Simulation summary

With HSE06@PBE, we obtain for Pb3ZrSn2O9 (Pmm2) a theoretical smallest direct gap of 3.358 eV.
With PBE, we obtain for beta-TaNO (+1.5% uniaxial strain along [100], other dimensions held) a theoretical smallest direct gap of 2.263 eV. Measurements on unstrained TaNO (P21/c) find a smallest direct gap of 2.67 eV (powder, optical).